DFT results

In experiments on LiCl (Fm-3m) at ambient pressure, the volume is 17.00 Å³/atom (diffraction). When rock-salt LiCl (Fm-3m) (at 5 GPa) is calculated with PET-OMAD-S (machine-learned potential), the volume is 14.5 Å³ per atom. We ran r2SCAN meta-GGA on ordered Ge₀.₂₅Si₀.₇₅ (P3m1, no. 156) and found that its volume is 20.7 Å³ per atom.